Computed values

Compound & Symmetry & Method & Volume [Å³ per atom] & expt. \\
\hline
Y-Nb-Tc-Ru compound YNb$_4$TcRu$_4$ & P4/mmm, no. 123 & r2SCAN & 16.8 & - \\
SrP$_5$ (strontium phosphide) & P2$_1$/m, no. 11 & r2SCAN & 22.7 & - \\
Tl2CaZnF6 & Fm-3m & HSE06 & 16.1 & - \\
AuKPo$_2$ & P4/mbm, no. 127 & r²SCAN+rVV10 & 34.5 & - \\
manganese bismuth & P6$_3$/mmc, no. 194 & PBE & 23.2 & volume 24.50 Å³/atom (diffraction) \\
Pd$_2$La$_2$AsP & P$\bar{6}$m2, no. 187 & r2SCAN & 21.8 & - \\
YbNiH$_2$ (ytterbium nickel hydride) & P4/mmm, no. 123 & r2SCAN & 10.2 & - \\
lithium metagermanate & Cmc2$_1$, no. 36 & PBE0 & 10.6 & volume 10.66 Å³/atom (diffraction) \\
HfAsI & Pmmn, no. 59 & HSE06+D3 & 27.6 & - \\
LiMg$_2$Si (lithium magnesium silicide) & F$\bar{4}$3m, no. 216 & r2SCAN & 17.9 & - \\
Li$_2$PdSi$_2$ (lithium palladium silicide) & I4$_1$/amd, no. 141 & r2SCAN & 14.5 & - \\
tin monosulfide & Pnma, no. 62 & HSE06+D3 & 23.1 & volume 24.54 Å³/atom (diffraction) \\